C18N2S2Br2F10 (P21/c): theory against experiment

Volume: measured: 14.10 Å³/atom (110 K, diffraction) | calculated: r2SCAN+D3(BJ)-ATM 14.09 Å³/atom; rVV10 13.83 Å³/atom; r2SCAN+rVV10 13.61 Å³/atom; HSE06+D3 14.66 Å³/atom; r2SCAN+D3(BJ) 13.96 Å³/atom